First-principles data

When ordered AlAs₀.₅Sb₀.₅ in R3m, rhombohedral is calculated with r2SCAN+D3(BJ) (remark: doubtful: it includes the strain energy of another functional's geometry), the E_f is -0.38 eV/atom.
When Ga2Te5 in I4/m is calculated with MGGAC, the calculated energy gap is 1.83 eV. When Ga2Te5 (I4/m) is measured, the smallest direct gap is 1.36 eV (film, optical absorption corrected for scattering).
When MoNiAl in P6̄m2, hexagonal is calculated with SCAN+rVV10, the E_f is -0.13 eV/atom.
We ran r2SCAN on In2AlGaS4 in Cm (remark: doubtful: two programs disagree under PBEsol) and found that its average distance from Ga to its 4 nearest neighbors is 2.283 angstrom.